Simulation summary

Y2ScN3 (P-3m1)
functional: G0W0@r2SCAN
computed G₀W₀ gap: 1.08 eV

Y2I3 (C2/m)
functional: G0W0@r2SCAN
computed G₀W₀ gap: 1.06 eV

ordered Mg₀.₆Hg₀.₄Se (I-4m2)
functional: G0W0@r2SCAN
computed G₀W₀ gap: 1.71 eV

Hg₂PbI₆ (C2/c)
functional: G0W0@r2SCAN
computed G₀W₀ gap: 2.98 eV

ZnAlPSe (R3m)
functional: G0W0@r2SCAN
computed G₀W₀ gap: 3.29 eV

InCdSbTe (Pmm2)
functional: G0W0@r2SCAN
computed G₀W₀ gap: 0.61 eV

cubic calcium metatantalate
functional: G0W0@r2SCAN
computed G₀W₀ gap: 4.34 eV
lab value: CaTa2O6 (phase not stated): band gap = 4.0 eV

α-silver antimony sulfide (C2/c)
functional: G0W0@r2SCAN
computed G₀W₀ gap: 2.03 eV
lab value: band gap = 1.7 eV (miargyrite)

orthorhombic indium monosulfide
functional: G0W0@r2SCAN
computed G₀W₀ gap: 1.67 eV
lab value: band gap = 1.9 eV (single crystal, 300 K, optical measurements)

K₃SbTe₃ (P2₁3)
functional: G0W0@r2SCAN
computed G₀W₀ gap: 3.06 eV

LuAP (LuAlO₃) (Pnma)
functional: G0W0@r2SCAN
computed G₀W₀ gap: 8.84 eV

ordered Mg₀.₈Cd₀.₂Te (P3m1)
functional: G0W0@r2SCAN
computed G₀W₀ gap: 2.99 eV